Calculated properties

formula & space group & theory & bulk elastic modulus [GPa] & experiment \\
\hline
CaB2C6 & Amm2 & r2SCAN meta-GGA & 139 & - \\
BaGa2SiSe6 & P1, triclinic & r2SCAN+rVV10 & 35 & - \\
tetragonal BaMoO4 & - & r2SCAN+U+rVV10 & 68 & bulk modulus 56 GPa (scheelite, high-pressure synchrotron powder X-ray diffraction) \\
BaMn3O6 & Pnma, orthorhombic & r2SCAN meta-GGA & 98 & - \\
NdMnO3 & Pnma, orthorhombic & r2SCAN meta-GGA & 171 & - \\
YSc2S3 & P-3m1, trigonal & r2SCAN meta-GGA & 104 & - \\
La8TiIr24Ga15 & Cmm2, orthorhombic & r2SCAN meta-GGA & 183 & - \\
MgMnTe2 & P-4m2, tetragonal & r2SCAN+U & 38 & - \\
Ta2NbRe & Fm-3m & r2SCAN meta-GGA & 244 & - \\
Ca3ZnNi4(SO4)8 & C2/m & r2SCAN+U & 73 & - \\
Zr7SnO16 & P1, triclinic & r2SCAN meta-GGA & 155 & - \\
BiInTe & Pnma & r2SCAN+rVV10 & 19 & - \\
CuC3N7H2 & P21/c, monoclinic & r2SCAN+rVV10 & 37 & - \\
Li3La2(BO3)3 & P21/c, monoclinic & r2SCAN meta-GGA & 102 & - \\
VPt8 & I4/mmm, tetragonal & r2SCAN+rVV10 & 284 & - \\
Ta3Ga2N & P4132, cubic & r2SCAN meta-GGA & 228 & - \\
LuGaGe2 & P4/mmm, tetragonal & r2SCAN meta-GGA & 82 & - \\
Co2Ni13 & P-1, triclinic & DFT (PBEsol) & 233 & - \\
Pd5Sn7 & C2, monoclinic & r2SCAN meta-GGA & 93 & - \\
Nb2BeGe & Amm2, orthorhombic & r2SCAN meta-GGA & 185 & - \\
Rh3CuAl2 & P-3m1, trigonal & r2SCAN meta-GGA & 214 & - \\
Ba9Sn3O2 & P-3m1 & r2SCAN meta-GGA & 29 & - \\
Pt3Si & Pnma & DFT (PBEsol) & 216 & - \\
monoclinic NbTe2 & - & r2SCAN meta-GGA & 32 & - \\
Hf3SiC & Cmcm & DFT (PBEsol) & 173 & - \\
SrPbS2 & R-3m & r2SCAN meta-GGA & 55 & - \\
Sc2Co3Ge5 & Cmc21, orthorhombic & r2SCAN meta-GGA & 134 & - \\
Li2MgPb & Fm-3m, cubic & r2SCAN+rVV10 & 34 & - \\
CsCO2N5 & C2/c, monoclinic & r2SCAN meta-GGA & 15 & - \\
Na6Sn2Se7 & C2/c, monoclinic & r2SCAN+rVV10 & 23 & - \\
Na5Gd4Si4O16F & I-4 & r2SCAN meta-GGA & 111 & - \\
Sc2SiSe & Cmcm, orthorhombic & r2SCAN meta-GGA & 93 & - \\